DFT results

Within GLLB-SC, BePbHgSe3 (Cm) (on the lattice of BeCdHgSe3) is found to have a calculated band gap of 1.83 eV.

Within rev-vdW-DF2, Ge4Sb2S7 (R-3m) is found to have a calculated band gap of 0.33 eV.

Ge2 Lu2 Zn1 (No. 71) (on the lattice of Lu2ZnSi2) was studied in r2SCAN, where its calculated band gap equals 0.00 eV.

Within HISS, disodium hexafluoroiridate (Na2IrF6) (No. 162) (at 2.5 GPa) is found to have a calculated band gap of 3.25 eV.

In experiments on unstrained ZnO (hexagonal, P63mc), the band gap is 3.3 eV. Within HSE06, rock-salt zinc(II) oxide (+1.5% uniaxial strain along [001], other dimensions held) is found to have a calculated band gap of 2.58 eV.

Within HSE06+D3(BJ), O1 S2 Y2 (No. 129) (on the lattice of Bi2OS2) is found to have a calculated band gap of 0.81 eV.

carbon dioxide (CO2) (No. 64) (at 0.5 GPa) was studied in LDA, where its calculated band gap equals 6.37 eV.

Al1 Fe3 Ti2 (No. 123) (+2% uniaxial strain along [001]) was studied in r2SCAN, where its calculated band gap equals 0.00 eV.

Within TASK, Co1 Ni1 Sn1 (No. 189) is found to have a calculated band gap of 0.00 eV.

In the lab, Br4 Cs2 I2 Sn1 (alloy, Fm-3m) shows a band gap of 1.63 eV (film, from diffuse reflectance spectra). Within HSE06, Br4 Cs2 I2 Sn1 (No. 139) (on the lattice of Cs2SnCl4I2) is found to have a calculated band gap of 1.69 eV.

Within PBEsol, Ba3Zn2Sn4 (C2/m) (+2% biaxial strain in the (001) plane) is found to have a calculated band gap of 0.00 eV.

Experimentally, unstrained PdCu3 (Fm-3m) has a band gap of 0 eV (a metal, no gap). Within HSE06, L12 PdCu3 (-3% uniaxial strain along [111]) is found to have a calculated band gap of 0.00 eV.

Cr1 Fe1 H1 (No. 51) (+1.5% biaxial strain in the (100) plane) was studied in HSE06, where its calculated band gap equals 0.00 eV.

Al1 Cu1 W1 (No. 74) was studied in PBEsol, where its calculated band gap equals 0.00 eV.

In4 N1 P1 Sb2 (No. 160) (+1.5% biaxial strain in the (0001) plane) was studied in PBEsol, where its calculated band gap equals 0.00 eV.

Within HSE06, YZnIn (P-62m) is found to have a calculated band gap of 0.00 eV.